First-principles data

* cubic PoSe3 (#229), +1.5% biaxial strain in the (001) plane: PET-MAD-S 1.6 (machine-learned potential) volume 26.5 Å³/atom
* tetragonal AlAu2BSe4 (#82): PET-OMAD-S+D3(BJ) (machine-learned potential) volume 20.5 Å³/atom
* hexagonal HgO, -1% uniaxial strain along [11-20]: HSE06+D3 volume 17.2 Å³/atom; vs measured: unstrained HgO (Imm2): volume 16.13 Å³/atom (diffraction)
* orthorhombic Na2SiSe3 (#36), -0.5% biaxial strain in the (001) plane: PET-OMat-S+D3(BJ) (machine-learned potential) volume 26.8 Å³/atom
* tetragonal CuSrAs (#129): SevenNet-0 (machine-learned potential) volume 22.2 Å³/atom
* Ba2GeSe4 (P21/m), +2% biaxial strain in the (100) plane: r2SCAN meta-GGA volume 32.0 Å³/atom; vs measured: unstrained Ba2GeSe4 (P21/m): volume 30.72 Å³/atom (diffraction)
* monoclinic CdN6 (#14): rev-vdW-DF2 volume 14.8 Å³/atom
* orthorhombic CaSrBa2P2O (#71): DFT (PBEsol) volume 26.3 Å³/atom